HSE06 gives rock-salt CaO (space group Fm-3m) (remark: without LO-TO splitting) a highest zone-center phonon frequency of 277 cm⁻¹. As measured, it has a highest zone-centre phonon of 295 cm⁻¹ (infrared dielectric response). BEEF-vdW predicts that CsCl-type CsI has a volume of 53 Å³ per atom. As measured, it has a volume of 47.62 Å³/atom (diffraction). B3LYP predicts that spinel HgCr$_{2}$Se$_{4}$ has a calculated band gap of 0.8 eV. Experiment gives HgCr2Se4 (Fd-3m) a band gap of 0.3 eV (20 K, ARPES). HSE06 predicts that orthorhombic In$_{2}$Te$_{3}$ (space group Imm2) has a lattice constant a of 4.410 Å, a lattice constant b of 13.304 Å and a lattice constant c of 6.347 Å. vdW-DF2 predicts that hcp Hf (space group P63/mmc) has a volume of 23 Å³ per atom. When Hf (P63/mmc) is measured, the volume is 22.35 Å³/atom (diffraction). BEEF-vdW gives monoclinic Cs$_{3}$Nb$_{2}$AsSe$_{11}$ (space group Cc) a volume of 35 Å³ per atom. When it is measured, the volume is 31.08 Å³/atom (diffraction). r2SCAN+D4 gives rock-salt PbSe a TO phonon at Γ of 38.0 cm⁻¹. In the lab, it shows a zone-centre TO phonon of 44 cm⁻¹ (NaCl type, 77 K). HSE06 predicts that Cs2SnP2Se6 (space group P21/c) (on the r2SCAN+rVV10 structure) has a calculated band gap of 2.7 eV. Experimentally, Cs2SnP2Se6 (P21/c) has a band gap of 2.06 eV (monoclinic). BEEF-vdW predicts that layered perovskite Sr$_{2}$RuO$_{4}$ (space group I4/mmm) has a longitudinal speed of sound of 6.05 km/s, a transverse speed of sound of 3.35 km/s and a Debye temperature of 459 K. Measurements on it find a Debye temperature of 417 K (polycrystal, calorimetric, low-temperature limit, fit 4-12 K, relaxation calorimetry). PBE predicts that CeSn3 (space group Pm-3m) has a bulk modulus of 59 GPa. In the lab, it shows a bulk modulus of 55 GPa. HSEsol gives fluorite UO$_{2}$ a calculated least direct gap of 2.28 eV. When it is measured, the band gap is 2.1 eV (fluorite (cubic), single crystal, spectroscopic ellipsometry). HSE06 gives monoclinic RbAuCl$_{4}$ (space group C2/c) a volume of 32 Å³ per atom. As measured, it has a volume of 29.33 Å³/atom (diffraction). optB88-vdW predicts that triclinic Rb$_{2}$In$_{2}$(Te$_{4}$O$_{10}$)(TeO$_{3}$)$_{2}$ (space group P-1) has a lattice constant a of 5.805 Å, a lattice constant b of 7.600 Å, a lattice constant c of 11.176 Å, a cell angle α of 80.16 degrees, a cell angle β of 89.23 degrees and a cell angle γ of 69.36 degrees. vdW-DF2 gives dolomite CaMg(CO$_{3}$)$_{2}$ an isotropic shear modulus of 45.7 GPa, an isotropic Young's modulus of 117 GPa, an isotropic Poisson's ratio of 0.285, an elastic constant C11 of 196 GPa, an elastic constant C12 of 64.4 GPa and an elastic constant C13 of 55.5 GPa. In the lab, it shows a shear modulus of 45 GPa (dolomite, isotropic polycrystal average), a Young's modulus of 116.6 GPa (dolomite), a Poisson's ratio of 0.3 (dolomite), a C11 of 205 GPa (dolomite), a C12 of 68.5 GPa (Brillouin scattering) and a C13 of 57.4 GPa (dolomite, 298 K). revPBE+D3 gives tetragonal Na$_{3}$WO$_{4}$Cl (space group P4/nmm) (remark: D3 may have made this false) a lattice constant a of 7.523 Å and a lattice constant c of 5.328 Å. Experiment gives Na3WO4Cl (P4/nmm) a = 7.518, c = 5.36 Å (293 K, diffraction). BLYP predicts that tetragonal EuSe$_{2}$ (space group I4/mcm) has a calculated band gap of 0.0 eV.